Calculated properties

ScMgRhZn (F-43m) by DFT (r2SCAN) -> shear modulus 39.0 GPa, Young's modulus (Y) 104 GPa, Poisson's ratio (μ) 0.33, volumetric mass density 5.96 g/cm³, bulk modulus 103 GPa, universal anisotropy index A^U 0.89
LaYZn2In2 (P-3m1) by DFT (r2SCAN) -> shear modulus 45.7 GPa, Young's modulus (Y) 111 GPa, Poisson's ratio (μ) 0.21, volumetric mass density 6.70 g/cm³, bulk modulus 63.0 GPa, universal anisotropy index A^U 0.38
VMo5Si2 (P-4m2) by DFT (r2SCAN) -> shear modulus 143 GPa, Young's modulus (Y) 362 GPa, Poisson's ratio (μ) 0.27, volumetric mass density 8.54 g/cm³, bulk modulus 257 GPa, universal anisotropy index A^U 0.13
TiP (P63/mmc) by DFT (r2SCAN) -> shear modulus 98.5 GPa, Young's modulus (Y) 241 GPa, Poisson's ratio (μ) 0.22, volumetric mass density 4.23 g/cm³, bulk modulus 145 GPa, universal anisotropy index A^U 0.45 [experiment: density 4.27 g/cm³ (X-ray)]
Y2MgIr4Ge3 (P-4m2) by DFT (r2SCAN) -> shear modulus 46.9 GPa, Young's modulus (Y) 128 GPa, Poisson's ratio (μ) 0.36, volumetric mass density 11 g/cm³, bulk modulus 158 GPa, universal anisotropy index A^U 0.28
La3Ag3Al8 (Immm) by DFT (r2SCAN) -> shear modulus 51.4 GPa, Young's modulus (Y) 126 GPa, Poisson's ratio (μ) 0.23, volumetric mass density 5.39 g/cm³, bulk modulus 77.7 GPa, universal anisotropy index A^U 0.55
SrCr2O4 (Pmmn) by r2SCAN+U -> shear modulus 63.0 GPa, Young's modulus (Y) 164 GPa, Poisson's ratio (μ) 0.30, volumetric mass density 4.83 g/cm³, bulk modulus 134 GPa, universal anisotropy index A^U 1.5
Ba2Au2BiAs (P-6m2) by r2SCAN+rVV10 -> shear modulus 28.9 GPa, Young's modulus (Y) 73.2 GPa, Poisson's ratio (μ) 0.27, volumetric mass density 8.85 g/cm³, bulk modulus 49.3 GPa, universal anisotropy index A^U 0.32
AgZn3(CO3)4 (C2) by DFT (r2SCAN) -> shear modulus 42.3 GPa, Young's modulus (Y) 113 GPa, Poisson's ratio (μ) 0.34, volumetric mass density 4.45 g/cm³, bulk modulus 111 GPa, universal anisotropy index A^U 0.89
Ti6RhTe2 (P-62m) by DFT (r2SCAN) -> shear modulus 59.9 GPa, Young's modulus (Y) 156 GPa, Poisson's ratio (μ) 0.30, volumetric mass density 6.68 g/cm³, bulk modulus 131 GPa, universal anisotropy index A^U 0.11
SnSe (P21/m) by r2SCAN+rVV10 -> shear modulus 18.1 GPa, Young's modulus (Y) 45.3 GPa, Poisson's ratio (μ) 0.25, volumetric mass density 6.13 g/cm³, bulk modulus 28.9 GPa, universal anisotropy index A^U 2.8 [experiment: SnSe (Pnma): shear modulus 9.7 GPa (ultrasonic pulse echo), Young's modulus 26.4 GPa (ultrasonic pulse echo); SnSe (alpha-SnSe, GeS type, orthorhombic Pnma): bulk modulus 31.1 GPa (synchrotron powder XRD in DAC); SnSe (orthorhombic distorted rock salt, Pnma): density 6.18 g/cm³ (300 K); SnSe (α, Pnma): Poisson's ratio 0.22]
Lu3Ni5O12 (Ia-3d) by r2SCAN+U -> shear modulus 70.2 GPa, Young's modulus (Y) 186 GPa, Poisson's ratio (μ) 0.32, volumetric mass density 7.63 g/cm³, bulk modulus 173 GPa, universal anisotropy index A^U 0.06
strontium fluoroberyllate (P21/c) by DFT (r2SCAN) -> shear modulus 27.0 GPa, Young's modulus (Y) 70.4 GPa, Poisson's ratio (μ) 0.30, volumetric mass density 3.88 g/cm³, bulk modulus 56.1 GPa, universal anisotropy index A^U 1.3
Zn2SnSiN4 (I-4) by DFT (r2SCAN) -> shear modulus 92.4 GPa, Young's modulus (Y) 237 GPa, Poisson's ratio (μ) 0.28, volumetric mass density 5.89 g/cm³, bulk modulus 180 GPa, universal anisotropy index A^U 0.92
Sc4PdZn2Al (R-3m) by DFT (r2SCAN) -> shear modulus 45.9 GPa, Young's modulus (Y) 118 GPa, Poisson's ratio (μ) 0.28, volumetric mass density 4.97 g/cm³, bulk modulus 90.0 GPa, universal anisotropy index A^U 1.2
Bi2O2(SeO4) (Ccce) by DFT (r2SCAN) -> shear modulus 41.6 GPa, Young's modulus (Y) 111 GPa, Poisson's ratio (μ) 0.33, volumetric mass density 7.86 g/cm³, bulk modulus 108 GPa, universal anisotropy index A^U 0.12
CaPt2Al (Pmmn) by DFT (r2SCAN) -> shear modulus 28.0 GPa, Young's modulus (Y) 74.4 GPa, Poisson's ratio (μ) 0.33, volumetric mass density 9.41 g/cm³, bulk modulus 69.6 GPa, universal anisotropy index A^U 1.3
YRuGa4 (Pmma) by DFT (r2SCAN) -> shear modulus 53.0 GPa, Young's modulus (Y) 136 GPa, Poisson's ratio (μ) 0.29, volumetric mass density 7.30 g/cm³, bulk modulus 106 GPa, universal anisotropy index A^U 0.41
La2Pd4AgGa3 (P-4m2) by DFT (r2SCAN) -> shear modulus 10.8 GPa, Young's modulus (Y) 31.2 GPa, Poisson's ratio (μ) 0.45, volumetric mass density 8.51 g/cm³, bulk modulus 85.6 GPa, universal anisotropy index A^U 16
K7SrLu2B15O30 (R32) by DFT (r2SCAN) -> shear modulus 19.3 GPa, Young's modulus (Y) 51.6 GPa, Poisson's ratio (μ) 0.34, volumetric mass density 2.99 g/cm³, bulk modulus 52.6 GPa, universal anisotropy index A^U 6.0
Y3AuGe3 (C2/m) by DFT (r2SCAN) -> shear modulus 55.5 GPa, Young's modulus (Y) 138 GPa, Poisson's ratio (μ) 0.25, volumetric mass density 7.41 g/cm³, bulk modulus 90.7 GPa, universal anisotropy index A^U 0.19
BaSr2Sc2O6 (I4/mmm) by DFT (r2SCAN) -> shear modulus 48.0 GPa, Young's modulus (Y) 125 GPa, Poisson's ratio (μ) 0.31, volumetric mass density 4.77 g/cm³, bulk modulus 108 GPa, universal anisotropy index A^U 1.0
Mg2NiPd (P4/mmm) by DFT (r2SCAN) -> shear modulus 40.8 GPa, Young's modulus (Y) 108 GPa, Poisson's ratio (μ) 0.32, volumetric mass density 6.02 g/cm³, bulk modulus 99.7 GPa, universal anisotropy index A^U 2.7
NiCu (I41/amd) by DFT (r2SCAN) -> shear modulus 73.7 GPa, Young's modulus (Y) 196 GPa, Poisson's ratio (μ) 0.33, volumetric mass density 9.29 g/cm³, bulk modulus 188 GPa, universal anisotropy index A^U 1.7 [experiment: Cu0.5Ni0.5 (alloy, Fm-3m): Young's modulus 200 GPa (film, homogeneous annealed foil, (111) texture, in-plane, microtensile test)]
BaSrAg5Al5 (Amm2) by DFT (r2SCAN) -> shear modulus 33.5 GPa, Young's modulus (Y) 85.4 GPa, Poisson's ratio (μ) 0.27, volumetric mass density 5.73 g/cm³, bulk modulus 62.7 GPa, universal anisotropy index A^U 0.27
La3Ni2Ga3 (C2/m) by DFT (r2SCAN) -> shear modulus 28.8 GPa, Young's modulus (Y) 75.2 GPa, Poisson's ratio (μ) 0.31, volumetric mass density 6.92 g/cm³, bulk modulus 63.0 GPa, universal anisotropy index A^U 1.7
Mn5Ga3Ge2 (Cmcm) by DFT (r2SCAN) -> shear modulus 50.7 GPa, Young's modulus (Y) 120 GPa, Poisson's ratio (μ) 0.18, volumetric mass density 6.84 g/cm³, bulk modulus 61.7 GPa, universal anisotropy index A^U 0.31
La4Al13 (C2/m) by DFT (r2SCAN) -> shear modulus 37.4 GPa, Young's modulus (Y) 94.4 GPa, Poisson's ratio (μ) 0.26, volumetric mass density 3.98 g/cm³, bulk modulus 65.6 GPa, universal anisotropy index A^U 1.5
Li4CrPaO6 (C2) by r2SCAN+U -> shear modulus 45.0 GPa, Young's modulus (Y) 116 GPa, Poisson's ratio (μ) 0.30, volumetric mass density 5.49 g/cm³, bulk modulus 90.7 GPa, universal anisotropy index A^U 2.0
Mg3HgSe4 (Pmn21) by r2SCAN+rVV10 -> shear modulus 15.4 GPa, Young's modulus (Y) 42.1 GPa, Poisson's ratio (μ) 0.36, volumetric mass density 4.57 g/cm³, bulk modulus 50.9 GPa, universal anisotropy index A^U 0.18
YCuSb (P-6m2) by DFT (r2SCAN) -> shear modulus 51.8 GPa, Young's modulus (Y) 130 GPa, Poisson's ratio (μ) 0.25, volumetric mass density 6.88 g/cm³, bulk modulus 84.2 GPa, universal anisotropy index A^U 0.17
Mg2Pd2Ga3 (C2/m) by DFT (r2SCAN) -> shear modulus 42.9 GPa, Young's modulus (Y) 111 GPa, Poisson's ratio (μ) 0.30, volumetric mass density 6.58 g/cm³, bulk modulus 90.6 GPa, universal anisotropy index A^U 0.81